Calculated properties

formula, space group, system, method, average volume per atom [Å³ per atom], experiment
Hg2Cd4S3Te3, "Cm, no. 8", -, PET-OMAD-S (machine-learned potential), 29.3, -
CoSn2 (cobalt distannide), "Fm-3m, no. 225", under biaxial strain of -1% in the (001) plane, SCAN+rVV10, 18.7, unstrained CoSn2 (I4/mcm): volume = 18.42 Å³/atom (diffraction)
CaSnO3 (calcium tin oxide), "Cmcm, no. 63", +2% uniaxial strain parallel to [100], DFT (r2SCAN), 12.3, unstrained CaSnO3 (Pm-3m): volume = 10.97 Å³/atom (diffraction)
Al5NP3As, "Imm2, no. 44", -, GFN1-xTB (tight binding), 19.5, -
Li2SnGeSe4, Cm, -, hybrid DFT (HSE06), 25.0, -
BiLi2SbO4, "P2/m, no. 10", -, DFT (PBEsol), 12.9, -
ordered KAl0.5In0.5Te2, "I-42m, no. 121", -, DFT (r2SCAN), 34.0, -
PbZrZnO5, "P-1, no. 2", -, SevenNet-0 (machine-learned potential), 13.4, -
ZnSc2O, R3m, -, DFT-LDA, 14.3, -
SnZrSi2CGe3, "Cm, no. 8", -, hybrid DFT (HSE06), 20.1, -
In2CuPSe2, "I-4m2, no. 119", at 4 gigapascals, WC, 23.8, -
1T-palladium ditelluride, -, -, PET-OMat-S (machine-learned potential), 25.4, "volume = 23.90 Å³/atom (113 K, diffraction)"